* triclinic Hg3Cd8MoTe12 (space group #1): r²SCAN+rVV10 atomic volume 34.5 Å³/atom
* tetragonal Be16Ge15BiAs32 (space group #81): r²SCANh atomic volume 19.9 Å³/atom
* tetragonal ScTi2Al5 (space group #139): revTPSS atomic volume 16.5 Å³/atom
* RbCuHfTe3 (space group Cmcm): r²SCAN+rVV10 atomic volume 30.1 Å³/atom
* Mg (space group Fm-3m): r2SCAN meta-GGA atomic volume 22.7 Å³/atom [observed: Mg (P63/mmc): volume = 23.24 Å³/atom (diffraction)]
* Sr5Ga2As6 (space group Pbam): r2SCAN meta-GGA atomic volume 27.3 Å³/atom
* tetragonal SrLa5Te8 (space group #82): r²SCAN+rVV10 atomic volume 32.6 Å³/atom
* CrRh6Ga5 (space group Cmmm): r2SCAN meta-GGA atomic volume 13.6 Å³/atom
* trigonal LaPtSbO6 (space group #149): r2SCAN meta-GGA atomic volume 13.9 Å³/atom
* IrTe2 (space group P-3m1): rev-vdW-DF2 atomic volume 24.6 Å³/atom [observed: IrTe2 (C2): volume = 23.77 Å³/atom (100 K, diffraction)]
* hexagonal SrCd2 (space group #191): r²SCAN+rVV10 atomic volume 28.9 Å³/atom [observed: SrCd2 (Imma): volume = 28.46 Å³/atom (diffraction)]
* tetragonal Nd4GeSe3 (space group #139): r²SCAN+rVV10 atomic volume 26.8 Å³/atom
* Y4Ti3SnO14 (space group R-3m): r2SCAN meta-GGA atomic volume 12.0 Å³/atom
* L12 Cu3Al (space group Pm-3m): revTPSS atomic volume 11.9 Å³/atom
* orthorhombic CrMnB3 (space group #63), without spin polarization: r2SCAN meta-GGA atomic volume 7.6 Å³/atom
* monoclinic Sb2S (space group #11): r²SCAN+rVV10 atomic volume 31.8 Å³/atom
* tetragonal MnNi6As (space group #123): r2SCAN meta-GGA atomic volume 11.2 Å³/atom
* monoclinic Ga2Se5 (space group #5): r²SCAN+rVV10 atomic volume 25.2 Å³/atom
* rhombohedral SrNiF6 (space group #166): r²SCAN+U atomic volume 12.1 Å³/atom [observed: volume = 12.02 Å³/atom (diffraction)]
* hexagonal DyPtIn (space group #189): r2SCAN meta-GGA atomic volume 21.5 Å³/atom [observed: volume = 21.29 Å³/atom (diffraction)]
* rhombohedral HfAl8C7 (space group #166): r2SCAN meta-GGA atomic volume 11.6 Å³/atom
* triclinic Ag10Si3S11 (space group #2): HSE06 hybrid DFT atomic volume 21.1 Å³/atom
* orthorhombic Ti4Cr2Ge5 (space group #72): DFT (PBEsol) atomic volume 14.4 Å³/atom
* monoclinic NaSr15Cu8O24 (space group #5): r²SCAN+U atomic volume 14.4 Å³/atom
* cubic BaScO3 (space group #221): r2SCAN meta-GGA atomic volume 14.6 Å³/atom
* wurtzite ZnO: r²SCANh atomic volume 11.7 Å³/atom [observed: volume = 11.90 Å³/atom (293 K, diffraction)]
* monoclinic Dy2HfO5 (space group #15): r2SCAN meta-GGA atomic volume 13.5 Å³/atom
* orthorhombic Ti16Si32N (space group #25), without spin polarization: r2SCAN meta-GGA atomic volume 14.1 Å³/atom
* hexagonal V2CdC (space group #194): r2SCAN meta-GGA atomic volume 13.2 Å³/atom
* tetragonal NaGa3Ge (space group #107): r²SCAN+rVV10 atomic volume 20.0 Å³/atom
* rhombohedral FeCo3Ge (space group #166): r2SCAN meta-GGA atomic volume 11.4 Å³/atom
* HfRh6Al5 (space group Cmmm): r2SCAN meta-GGA atomic volume 13.9 Å³/atom